First-principles data

IrRu (I41/amd)
functional: DFT (PBEsol)
density of states within about 0.2 eV of the Fermi level: 0.916 states/eV per atom
mean Fermi velocity: 6.544 10⁵ m/s
Drude plasma energy (mean over directions): 9.730 eV
Drude plasma energy (in the basal plane): 9.865 eV
Drude plasma energy (along c): 9.455 eV
resistivity times mean free path, ρλ (mean over directions): 4.083 10⁻¹⁶ Ω m²

FrCsRhF5 (Pmmm)
functional: HSEsol
volume: 21.9 Å³ per atom

Ba2Fe2Rh2BiAs3 (C2)
functional: MACE-MPA-0 (machine-learned potential)
remark: doubtful: it relaxed to a cell whose proportions differ from the given one's by over 8%
lowest optical phonon at the zone centre (negative if imaginary): 45.57 cm⁻¹

Zr2Fe2Al (Immm), -3% uniaxial strain along [100]
functional: r2SCAN meta-GGA
density of states within about 0.2 eV of the Fermi level: 0.676 states/eV per atom
energy relative to the unstrained cell: 5.772 meV/atom
uniaxial stress, positive in tension: -3.773 GPa

RbKS (F-43m)
functional: TASK
theoretical band gap: 4.80 eV

MoIr2 (Cmcm)
functional: r2SCAN meta-GGA
density: 18.29 g/cm³
mean distance to the nearest neighbour: 2.692 Å
lattice constant a: 8.289 Å
lattice constant b: 4.839 Å
lattice constant c: 4.350 Å
mean distance from the Ir site to its 12 nearest neighbours: 2.737 Å

CdO (R3m), -1% [0001] uniaxial strain
functional: DFT (PBEsol)
remark: without LO-TO splitting
highest zone-center phonon frequency: 443 cm⁻¹
experiment: unstrained CdO (rocksalt, Fm-3m): highest zone-centre phonon = 262 cm⁻¹ (infrared measurements)

CsKHgTe (F-43m)
functional: HSE06 hybrid DFT
theoretical band gap: 2.58 eV